{"formula": "Mg3Pb4Se7", "sg": "C2/m", "xc": "vdW-DF2", "electron effective mass [electron masses]": 0.28}
{"formula": "NdNi2P2", "sg": "I4/mmm, No. 139", "case": "(100) slab, 3.9 Å film", "xc": "DFT-PBEsol", "density of states within about 0.2 eV of the Fermi level [states/eV per atom]": 1.987, "spin polarisation near the Fermi level [%]": 76.71, "largest spin moment on one atom [μB]": 3.217}
{"formula": "IrAg2Zn8", "sg": "Immm, No. 71", "case": "Ag-site Au (Au_Ag), 1 in 8", "xc": "PET-OMAD-S (machine-learned potential)", "substitution energy [eV]": -0.53}
{"formula": "HfTeSe4", "sg": "P2/m, No. 10", "case": "nanosheet, 4 layers", "xc": "r2SCAN+D3(BJ)", "remark": "doubtful", "hole mass (harmonic mean over directions) [m_e]": 0.270}
{"formula": "Ag2La4HgSn", "sg": "Pmmm, No. 47", "case": "Sn-site As (As_Sn), 1 in 4", "xc": "HISS", "density of states within about 0.4 eV of the Fermi level [states/eV per atom]": 0.700}
{"formula": "SnTeS4", "sg": "C2/m, No. 12", "case": "nanosheet, 5 layers", "xc": "HSE12", "remark": "doubtful: the cell may not be fully relaxed", "ionization energy [eV]": 6.27}
{"formula": "hafnium monosulfide", "sg": "I4_1md, No. 109", "case": "(110) slab, 8.3 Å film", "xc": "HLE16", "electron affinity [eV]": 3.44}
{"formula": "LaPd4In2", "sg": "I4/mmm, No. 139", "xc": "DFT-PBEsol", "volume [Å³ per atom]": 18.8}
{"formula": "titanium dioxide-II", "sg": "Pbcn, No. 60", "case": "Ti-site Pb (Pb_Ti), 1 in 8", "xc": "DFT-HSE06", "calculated widest gap near the Fermi level [eV]": 3.595, "calculated gap between filled and empty levels [eV]": 3.595, "experiment": "TiO2 (Pbcn): band gap = 3.18 eV (powder, nanostructure, valence-loss EELS and UV-VIS diffuse reflectance)"}
{"formula": "Zr2TiCo3Cu6", "sg": "Fmmm", "xc": "BEEF-vdW", "density of states within about 0.4 eV of the Fermi level [states/eV per atom]": 0.431, "energy of mixing from ZrCoCu2 and TiCoCu2 in the I4/mmm structure [meV/atom]": 8.242}
{"formula": "HfZr2In", "sg": "P4/mmm, No. 123", "xc": "DFT-PBEsol", "calculated band gap [eV]": 0.00}
{"formula": "ordered ZnSnAs1.5Sb0.5", "sg": "C2, No. 5", "case": "Zn-site Hg (Hg_Zn), 1 in 8", "xc": "DFT-HSE06", "calculated widest gap near the Fermi level [eV]": 0.332, "calculated gap between filled and empty levels [eV]": 0.332}
{"formula": "ordered Hf0.75Ti0.25C", "sg": "C2/m, No. 12", "case": "Ti-site Ta (Ta_Ti), 1 in 6", "xc": "MACE-MPA-0 (machine-learned potential)", "substitution energy [eV]": -0.24}
{"formula": "CaRu4Ge6", "sg": "I-42m, No. 121", "case": "(100) slab, 9.7 Å film", "xc": "DFT-PBEsol", "work function [eV]": 4.15}
{"formula": "Mg3Sc3CuGe2", "sg": "P-62m, No. 189", "case": "(10-10) slab, 6.0 Å film", "xc": "DFT-PBEsol", "work function [eV]": 3.44}
{"formula": "half-Heusler HfNiSi", "xc": "DFT-PBEsol", "volume [Å³ per atom]": 15.6}